Simulation summary

According to r2SCAN meta-GGA, CaTa2O6 (calcium metatantalate) (space group Pmmn) has a volume of 12 Å³ per atom. Measurements on CaTa2O6 (Pnma) find a volume of 12.41 Å³/atom (diffraction). At the r2SCAN meta-GGA level, Ba4Cu2Fe2O9 (space group C2) shows a computed smallest valence-to-conduction band separation at the same k-point of 1.01 eV. According to r2SCAN meta-GGA, Ni3B2 (space group C2/c) has an E_form of -0.2 eV/atom. At the r2SCAN meta-GGA level, LuAuO2 (space group R-3m) shows an E_form of -2.4 eV/atom. According to r2SCAN meta-GGA, LiTaS3 (space group Cmcm) has a volume of 17 Å³ per atom. At the r2SCAN+U level, Li2NiMnO4 (space group P1) shows a highest magnetic moment on any atom of 2.68 Bohr magnetons, a J_s of 0.52 T and a lowest energy among non-FM spin configurations, referenced to FM of -11.3 meV per magnetic atom. According to r2SCAN+rVV10, Na4TlCl5 (space group I4/m) has a computed smallest valence-to-conduction band separation at the same k-point of 4.11 eV. According to r2SCAN meta-GGA, BaZrO3 (barium zirconate) (space group P63/mmc) has a density ρ of 5.94 g/cc, an energy relative to competing phases of 66 meV/atom and an E_coh of 6.78 eV/atom. In the lab, BaZrO3 (cubic perovskite, Pm-3m) shows a density of 6.23 g/cm³ (theoretical density). At the r2SCAN meta-GGA level, CeRuCu (space group Pnma) shows an E_form of -0.2 eV/atom. According to r2SCAN meta-GGA, K3Mn2CoP3 (space group Pmmn) has a volume of 22 Å³ per atom. According to r2SCAN meta-GGA, HfTi3Ge (space group I4/mmm) has a volume of 18 Å³ per atom. According to r2SCAN meta-GGA, PrPt4B (space group P6/mmm) has a density ρ of 15.56 g/cc, an energy relative to competing phases of 3 meV/atom and a N(E_F) of 0.30 per eV per atom.